DFT results

Task: estimate the DFT (PBEsol) result for neutral Pb on the Te site (site 3 of 3) in Pb$_{3}$S$_{2}$Te$_{3}$Zn$_{2}$ (space group Cm, monoclinic) (30 atoms per supercell, pure elements as reference).
Answer: formation energy 1.50 eV

Q: What does BLYP give for Pt on the Cu site in AlCoCu (space group P3m1, trigonal) (dopant: Pt, 25%)?
A: The D(E) averaged from about 0.4 eV below to about 0.4 eV above E$_{F}$ is 0.817 states/eV per atom, the spin polarization ratio near the Fermi energy is -37.50 %, the cell spin magnetic moment is 3.865 Bohr magnetons and the highest spin moment of any atom is 1.078 Bohr magnetons.

Q: What does HSE06 hybrid DFT give for a (10$\bar{1}$0)-oriented beta-CN$_{2}$Sr surface (space group R$\bar{3}$m, rhombohedral) (5.7-Å-thick slab)?
A: The ionization potential (IP) is 4.44 eV.

Q: What does LAK give for a neutral O interstitial in MgInAlO4 (space group Cm) (28-atom cell)?
A: The calculated largest energy gap near the Fermi level is 3.157 eV and the calculated E$_{gap}$ (HOMO-LUMO) is 3.157 eV.

Q: What does HISS give for a (100)-oriented Co$_{5}$Ga$_{2}$Mn surface (space group I4/mmm, tetragonal) (6.0-Å-thick slab)?
A: The D(E) averaged from about 0.2 eV below to about 0.2 eV above E$_{F}$ is 0.196 states/eV per atom, the spin polarization ratio near the Fermi energy is 21.48 % and the highest spin moment of any atom is 4.158 Bohr magnetons.

Q: What does optB88-vdW give for Ge on the Si site (next to 5 Si, 4 V and 1 W) in Si$_{10}$TaV$_{2}$W$_{2}$ (space group I4/mmm, tetragonal) (dopant: Ge, 10%)?
A: The D(E) averaged from about 0.4 eV below to about 0.4 eV above E$_{F}$ is 0.288 states/eV per atom.

Task: estimate the r²SCAN+rVV10 result for Cu on the Pd site in MnNb$_{2}$Pd (space group P4/mmm, tetragonal) (sublattice concentration 1/8).
Answer: ΔE$_{sub}$ 1.10 eV

Q: What does DFT (PBEsol) give for a neutral Pb vacancy (site 2 of 4) in Pb$_{4}$Se$_{4}$SnTe (space group Cm, monoclinic) (30 atoms per supercell)?
A: The calculated largest energy gap near the Fermi level is 0.417 eV and the calculated E$_{gap}$ (HOMO-LUMO) is 0.000 eV.
As measured, undoped Pb4Se4SnTe (alloy, Fm-3m) has a band gap of 0.14 eV (300 K, handbook value).

Task: estimate the PET-OMat-S (machine-learned potential) result for IrNi$_{4}$ (space group I4/m, tetragonal).
Answer: wavenumber of the lowest-lying optical phonon at the Brillouin zone centre (negative if imaginary) 164.0 cm-1

Q: What does r²SCAN+D3(BJ) give for S$_{2}$Se$_{2}$TaW (space group Cm, monoclinic)?
A: The ΔE$_{f}$ is -0.94 eV/atom.

Q: What does r²SCAN+D3(BJ) give for As$_{4}$HgZn (space group F222, orthorhombic)?
A: The calculated E$_{gap}$ is 0.00 eV.

Task: estimate the HISS result for a 2D sheet of AsO$_{3}$Sb (space group P2$_{1}$/c, monoclinic) (2-layer stack).
Answer: calculated minimum vertical band gap 5.532 eV

Task: estimate the r²SCAN+rVV10 result for GeSSeSn (space group P2$_{1}$/m, monoclinic).
Answer: a-axis lattice constant 4.444 angstrom, unit-cell edge length b 3.898 angstrom, cell parameter along the c axis 11.21 angstrom, D$_{calc}$ 5.171 g/cm³, avg. NN distance r$_{NN}$ 2.522 angstrom and lattice angle β of the conventional cell 90.66 °

Task: estimate the DFT (PBEsol) result for V5Se4 (space group I4/m).
Answer: D(E) averaged from about 0.4 eV below to about 0.4 eV above E$_{F}$ 0.719 states/eV per atom

Task: estimate the DFT-LDA result for the (110) surface of monoclinic ZrO2 (space group P21/c) (10.9 Å film).
Answer: E$_{vac}$ − E$_{CBM}$ 2.52 eV
As measured, ZrO2 (phase not stated) has an electron affinity of 2.4 eV.

Task: estimate the DFT (PBEsol) result for a neutral La vacancy in Ge$_{3}$La$_{2}$Rh$_{4}$Si (space group P$\bar{4}$m2, tetragonal) (30 atoms per supercell, pure elements as reference).
Answer: formation energy 4.51 eV

Q: What does r2SCAN meta-GGA give for CdCu$_{3}$Mg$_{2}$Y$_{3}$ (space group Amm2, orthorhombic)?
A: The mean Cd–neighbor distance (12 nearest neighbors) is 3.088 angstrom.

Task: estimate the GAM result for Ag on the Cu site in CuK$_{5}$Sb$_{2}$ (space group R$\bar{3}$m, rhombohedral) (sublattice concentration 1/4).
Answer: calculated largest energy gap near the Fermi level 0.611 eV and calculated E$_{gap}$ (HOMO-LUMO) 0.611 eV

Q: What does DFT (PBEsol) give for Ca$_{2}$In$_{12}$PdPt (space group I4/mmm, tetragonal)?
A: The ΔE$_{f}$ is -0.31 eV/atom.

Task: estimate the HSE06 hybrid DFT result for a (11$\bar{2}$0)-oriented Br$_{6}$CrCs$_{2}$Li surface (space group P$\bar{3}$m1, trigonal) (11.2-Å-thick slab).
Answer: ionization potential (IP) 6.82 eV

Q: What does HSE06 hybrid DFT give for Sb substituting for Cu in CaCu2O3 (space group Pmmn) (1 in 16)?
A: The D(E) averaged from about 0.4 eV below to about 0.4 eV above E$_{F}$ is 0.151 states/eV per atom.

Q: What does r²SCAN+D4 give for a (11$\bar{2}$0)-oriented NiAs-type AlP surface (space group P6$_{3}$/mmc, hexagonal) (8.9-Å-thick slab) (remark: doubtful: it includes the strain energy of another functional's geometry)?
A: The surface energy σ is 1.24 J/m2.

Task: estimate the DD-RSH-CAM result for Al$_{2}$CaMg$_{2}$N$_{4}$ (space group Cm, monoclinic).
Answer: calculated largest energy gap near the Fermi level 4.006 eV and calculated E$_{gap}$ (HOMO-LUMO) 4.006 eV

Task: estimate the r2SCAN meta-GGA result for a (10$\bar{1}$1)-oriented Ge$_{2}$Mg$_{2}$Rh$_{3}$ surface (space group R$\bar{3}$m, rhombohedral) (7.2-Å-thick slab) (remark: doubtful).
Answer: D(E) averaged from about 0.2 eV below to about 0.2 eV above E$_{F}$ 0.581 states/eV per atom

Task: estimate the r2SCAN meta-GGA result for BaGa$_{4}$O$_{8}$Sr (space group Imm2, orthorhombic).
Answer: a-axis lattice constant 8.446 angstrom, unit-cell edge length b 9.282 angstrom and cell parameter along the c axis 5.238 angstrom

Q: What does HSE06 hybrid DFT give for a neutral Zn vacancy in InRhZnZr (space group F$\bar{4}$3m, cubic) (32 atoms per supercell)?
A: The D(E) averaged from about 0.4 eV below to about 0.4 eV above E$_{F}$ is 0.410 states/eV per atom.

Task: estimate the HSE06 hybrid DFT result for Ge$_{3}$Mo$_{2}$Si (space group Cm, monoclinic) (remark: doubtful: it includes the strain energy of another functional's geometry).
Answer: ΔE$_{f}$ -0.26 eV/atom

Q: What does r²SCAN+D3(BJ)-ATM give for a (100)-oriented CdGeK$_{2}$O$_{4}$ surface (space group I$\bar{4}$, tetragonal) (5.9-Å-thick slab)?
A: The ionization potential (IP) is 4.53 eV.

Task: estimate the HSE06 hybrid DFT result for a (100)-oriented Ag$_{3}$Au$_{8}$ surface (space group C2/m, monoclinic) (4.4-Å-thick slab).
Answer: calculated E$_{gap}$ 0.00 eV

Q: What does DFT (PBEsol) give for a neutral Ni vacancy (next to 8 Al, 2 Co and 4 Ni) in Al$_{5}$Co$_{2}$IrNi$_{2}$ (space group P4mm, tetragonal) (40 atoms per supercell)?
A: The D(E) averaged from about 0.4 eV below to about 0.4 eV above E$_{F}$ is 0.441 states/eV per atom, the spin polarization ratio near the Fermi energy is 7.94 %, the cell spin magnetic moment is 3.346 Bohr magnetons and the highest spin moment of any atom is 0.516 Bohr magnetons.

Task: estimate the r2SCAN meta-GGA result for Ca$_{3}$O$_{12}$SrZr$_{4}$ (space group Pm, monoclinic).
Answer: mean Sr–neighbor distance (8 nearest neighbors) 2.661 angstrom and mean Ca–neighbor distance (8 nearest neighbors) 2.585 angstrom

Task: estimate the HSE06 hybrid DFT result for Cd on the In site in InMg$_{5}$Zn$_{2}$ (space group Fmmm, orthorhombic) (sublattice concentration 1/4).
Answer: ΔE$_{sub}$ 0.08 eV